crystal & symmetry & system & observed & method & remark & average volume per atom [A^3/atom] \\
\hline
La5Y3Sb8 & R-3m & - & - & r²SCAN & - & 33.3 \\
NbCo$_6$Ti$_5$ & #65 & - & - & r²SCAN & - & 13.5 \\
C$_{10}$H$_8$Br$_2$F$_2$Sb$_2$Pd & #2 & - & - & rVV10 & - & 13.3 \\
TaCo & #221 & ε$_{biax}$ = -2% in the (001) plane & - & PBEsol & not the ground state & 14.0 \\
SnSi7 & P-4m2 & - & - & PBEsol & - & 21.6 \\
AgCN & #160 & - & - & r2SCAN+rVV10 & - & 16.7 \\
fcc Ar & - & - & - & PET-OMat-S+D3(BJ) (machine-learned potential) & - & 39.1 \\
CdCr$_2$SnO$_6$ & #146 & - & - & SevenNet-0 (machine-learned potential) & - & 11.7 \\
RbNaMnH$_6$ & #216 & - & - & MACE-MPA-0 (machine-learned potential) & - & 14.6 \\
Ti4CuNi & P4/mmm & at 8 GPa & - & r²SCAN & - & 14.1 \\
KPbF$_3$ & #221 & - & - & PBEsol & - & 21.6 \\
Cd$_6$S$_5$Se & #160 & external pressure of 0.5 GPa & - & PBEsol & - & 25.2 \\
FePtO$_3$ & #65 & - & - & PBEsol & - & 10.7 \\
InGaPSb & P3m1 & - & - & BEEF-vdW & - & 28.6 \\
Ga$_5$AlAs$_2$Sb$_4$ & #5 & - & - & PET-MAD-S 1.6 (machine-learned potential) & - & 26.8 \\
Al$_7$As$_4$Sb$_3$ & #146 & - & - & SevenNet-l3i5 (machine-learned potential) & - & 26.7 \\
La$_2$Cd$_2$Ge & #63 & -1.5% [100] uniaxial strain & - & MACE-MPA-0 (machine-learned potential) & - & 28.4 \\
Co$_2$PdNi$_6$ & #12 & - & - & EAM (force field) & - & 11.5 \\
Ru3Co2Rh3 & Pmm2 & - & - & r²SCAN & - & 13.1 \\
rock-salt CaO & #225 & - & volume 13.94 Å³/atom (298 K, diffraction) & PET-OMAD-S (machine-learned potential) & - & 13.5 \\
SrLaAlO4 & I4mm & - & - & PBEsol & - & 12.5 \\
Nb3Ru & Pm-3n & +1% uniaxial strain along [111] & - & PBEsol & - & 16.6 \\
Sr$_2$YCo$_3$O$_8$ & #140 & - & - & PBE+U & - & 12.3 \\
FePt$_3$Ni$_8$ & #10 & ε$_{biax}$ = -3% in the (100) plane & - & PBEsol & - & 11.4 \\